compound; symmetry; method; remark; result; expt.
Ga2 La1 Ni1 Rh1; I-4m2; DFT (r2SCAN); -; phonon-limited resistivity at 300 K 39.1 μΩ cm; -
epsilon-InSe; P-6m2; rev-vdW-DF2; without LO-TO splitting; highest zone-center phonon 218 cm⁻¹; highest zone-centre phonon 226 cm⁻¹ (Raman scattering)
Ge1 O7 Si1 Sn1 Zr1; P1; hybrid DFT (HSE06); -; theoretical band gap 4.16 eV; -
Fe3 Mn1; Pm-3m; DFT (r2SCAN); doubtful; volume 10.0 Å³ per atom; -